{"compound": "Co1 Fe2 Ni3 Pt2", "space_group": "Pmmm", "system": "at 8 GPa", "method": "revTPSS", "density of electronic states g(E) within roughly 0.2 eV on either side of the Fermi level [states/eV per atom]": 0.566, "spin polarization near the Fermi level [%]": -39.79, "largest on-site spin moment [μB]": 2.976}
{"compound": "Al5 Co1 Mn4", "space_group": "P4/mmm", "system": "+1% biaxial strain in the (001) plane, other dimensions held", "method": "WC", "density of electronic states g(E) within roughly 0.2 eV on either side of the Fermi level [states/eV per atom]": 0.495, "spin polarization near the Fermi level [%]": -31.79, "largest on-site spin moment [μB]": 2.443}
{"compound": "Se6 Sn2 Ti1", "system": "2D form, +1% biaxial strain in its plane", "method": "DFT (PBEsol)", "E_vac − E_VBM [eV]": 5.75}
{"compound": "MgHfPtZn", "space_group": "P42/mmc", "system": "+2.4% biaxial strain in the (001) plane", "method": "PET-OMAD-S (machine-learned potential)", "strain energy [meV per atom]": 6.757, "average in-plane normal stress (+ tensile, − compressive) [GPa]": 2.727}
{"compound": "Al2 Ga2 N7 Sc3", "space_group": "R3m", "method": "DFT (PBEsol)", "average volume per atom [Å³ per atom]": 9.8}
{"compound": "Al11 Cr4", "space_group": "P1̄", "system": "+1.2% uniaxial strain along [100]", "method": "MACE-MPA-0 (machine-learned potential)", "average volume per atom [Å³ per atom]": 14.8}
{"compound": "rock-salt YN", "space_group": "Fm-3m", "system": "+2% uniaxial strain along [001]", "method": "hybrid DFT (HSE06)", "theoretical E_g [eV]": 1.06, "observed": "unstrained YN (Fm-3m): band gap 1.5 eV"}
{"compound": "O12 Sn3 Sr1 Ti4", "space_group": "Amm2", "system": "-1.5% uniaxial strain along [010], other dimensions held", "method": "M06-SX", "theoretical minimum vertical band gap [eV]": 2.775}
{"compound": "C2 Co1 Ir1 Ni4 Zn2", "space_group": "I4/mmm", "method": "rMS-RPBEl", "average volume per atom [Å³ per atom]": 10.9}
{"compound": "HfZr5GaSb2", "space_group": "Amm2", "system": "-2% biaxial strain in the (001) plane", "method": "hybrid DFT (HSE06)", "theoretical E_g [eV]": 0.00}
{"compound": "Al1 Ga1 In2 S4", "space_group": "C2", "system": "at 2 GPa", "method": "DFT (PBEsol)", "average volume per atom [Å³ per atom]": 21.4}
{"compound": "CuGaO2", "space_group": "Pna21", "system": "-1.6% uniaxial strain along [001]", "method": "DFT (r2SCAN)", "median optical transition energy [eV]": 4.495, "strain energy [meV per atom]": 1.126, "uniaxial stress (tension positive) [GPa]": -1.990}
{"compound": "LaBiS", "space_group": "P4/nmm", "method": "hybrid DFT (HSE06)", "remark": "doubtful: it includes the strain energy of another functional's geometry", "ΔH_f [eV/atom]": -1.65}
{"compound": "Mn3 Sc2 Ta1", "space_group": "P4/mmm", "method": "MACE-MPA-0 (machine-learned potential)", "bulk modulus B_0 [GPa]": 75}
{"compound": "YB", "space_group": "Cmcm", "method": "hybrid DFT (HSE06)", "theoretical E_g [eV]": 0.00}
{"compound": "VF3", "space_group": "C2/m", "method": "r²SCAN+D3(BJ)", "ρ_calc [g/cm³]": 3.411, "mean distance to the closest neighbouring atom [angstrom]": 1.906, "lattice constant a [angstrom]": 5.389, "cell parameter along the b axis [angstrom]": 8.854, "c-axis length [angstrom]": 4.788, "lattice parameter β (conventional cell) [°]": 113.1, "observed": "VF3 (hexagonal, R-3c): density 3.363 g/cm³"}
{"compound": "Ni2Pd4Cu3In3", "space_group": "P3m1", "system": "at 9 GPa", "method": "AM05", "remark": "doubtful: the average over energy may be far from the value at the Fermi level itself, and can even change the other way", "density of electronic states g(E) within roughly 0.4 eV on either side of the Fermi level [states/eV per atom]": 0.535}
{"compound": "O4 Sr1", "space_group": "C2/c", "method": "DFT (PBEsol)", "average volume per atom [Å³ per atom]": 12.1}
{"compound": "Hg4 S1 Se3", "space_group": "Pm", "method": "r²SCAN+D4", "median optical transition energy [eV]": 4.363}
{"compound": "C₈H₆N₂O₂S₄", "space_group": "P1̄", "system": "at 6 GPa", "method": "r²SCAN+rVV10", "average volume per atom [Å³ per atom]": 9.8, "observed": "C8H6N2O2S4 (P-1) at ambient pressure: volume 12.81 Å³/atom (298 K, diffraction)"}
{"compound": "Bi2 Ni1 O9 Sr3", "space_group": "P3̄m1", "method": "DFT (r2SCAN)", "ρ_calc [g/cm³]": 7.127, "mean distance to the closest neighbouring atom [angstrom]": 2.169, "lattice constant a [angstrom]": 5.769, "c-axis length [angstrom]": 7.143, "average Ni-site bond length (6 nearest neighbors) [angstrom]": 1.920}
{"compound": "Al1 Cl1 S1", "space_group": "R3m", "system": "-0.8% uniaxial strain along [11-20]", "method": "HSE06+D3", "theoretical minimum vertical band gap [eV]": 5.234, "median optical transition energy [eV]": 9.383, "strain energy [meV per atom]": 0.400, "uniaxial stress (tension positive) [GPa]": -0.669}
{"compound": "Pd1 Rh1 Ti6", "space_group": "Pm3̄", "method": "MACE-MPA-0 (machine-learned potential)", "remark": "without LO-TO splitting", "highest optical phonon frequency at Γ [1/cm]": 291}
{"compound": "Cu1 Fe2 Ru9", "space_group": "P4/mmm", "method": "DFT (PBEsol)", "theoretical E_g [eV]": 0.00}
{"compound": "La1 N1 Ni2 Si2", "space_group": "P4/mmm", "method": "DFT (PBEsol)", "average volume per atom [Å³ per atom]": 13.8}
{"compound": "Cd3 Hg1 S4", "space_group": "R3m", "method": "Stillinger-Weber (force field)", "average volume per atom [Å³ per atom]": 24.9}
{"compound": "Al1 Ga1 Mg1 S3 Se1", "space_group": "Cc", "method": "DFT (PBEsol)", "electron effective mass [m_e]": 0.22}
{"compound": "Sc3CoPt2", "space_group": "P4/mmm", "method": "OFR2", "theoretical E_g [eV]": 0.00}
{"compound": "Cu2MgCl4", "space_group": "Aem2", "system": "at 0.5 GPa", "method": "hybrid DFT (HSE06)", "theoretical minimum vertical band gap [eV]": 2.955}
{"compound": "S2 Se2 Sn2 Te2 Ti1", "space_group": "C2/m", "system": "-3% biaxial strain in the (100) plane", "method": "HSE06+D3(BJ)", "theoretical E_g [eV]": 0.00}
{"compound": "As2 S1 Te2", "space_group": "R3̄m", "method": "rev-vdW-DF2", "wavenumber of the lowest-lying optical phonon at the Brillouin zone centre (negative if imaginary) [1/cm]": 49.54}
{"compound": "As1 P3 Sc8 Te4", "space_group": "R3̄m", "system": "on the lattice of Sc8AsP3Se4", "method": "r²SCAN+SOC", "density of electronic states g(E) within roughly 0.4 eV on either side of the Fermi level [states/eV per atom]": 0.375}